Q: What does MACE-MPA-0 (machine-learned potential) give for the Vac_Pd× defect (next to 4 Pd and 8 Pt) in tetragonal Pt2Pd3 [I4/mmm, tetragonal] (25-atom cell, Pd-rich)?
A: The E_f is 1.2 eV.

Task: estimate the HISS result for the (100) tetragonal Fe4Pt4Ni surface [I4/mmm, tetragonal] (4.0 Å film).
Answer: calculated VBM–CBM gap 0.0 eV

Task: estimate the HSE06 result for the Sb_Ag defect in 2H delafossite silver aluminate (1 in 8) (remark: doubtful: it includes the strain energy of another functional's geometry).
Answer: substitution energy 0.3 eV

Task: estimate the r²SCAN+D3(BJ) result for a neutral K vacancy (10-fold site) in K5AuO2Te [P4/mmm] (36-atom cell).
Answer: net magnetic moment of the simulation cell (spin only) 1 Bohr magnetons and maximum atom-resolved spin moment 0.115 Bohr magnetons

Q: What does optB86b-vdW give for an atomically thin sheet of trigonal TaFeTe2 [P3m1, trigonal] (1 layer) (remark: doubtful: it includes the strain energy of another functional's geometry)?
A: The heat of formation is -0.1 eV per atom.

Q: What does rev-vdW-DF2 give for the Hf_La defect in cubic La3Pt3Bi4 [I-43d, cubic] (8.33% Hf)?
A: The DOS near EF (about ±0.4 eV) is 0.740 states/eV per atom.

Q: What does HSE06 give for the (001) surface of FeCo3Ge [Cmcm] (7.9 Å film)?
A: The E_vac − EF is 4.5 eV.

Q: What does HSE06 give for Mn substituting for Ru in RuAl2 [Fddd] (1 in 16)?
A: The calculated maximum bandgap in the neighbourhood of the Fermi energy is 0.587 eV and the calculated HOMO-LUMO energy gap ΔEHL is 0.000 eV.
Experimentally, undoped RuAl2 (Fddd) has a band gap of 0.3 eV (polycrystal, 95% dense, Arrhenius fit of resistivity above 500 K).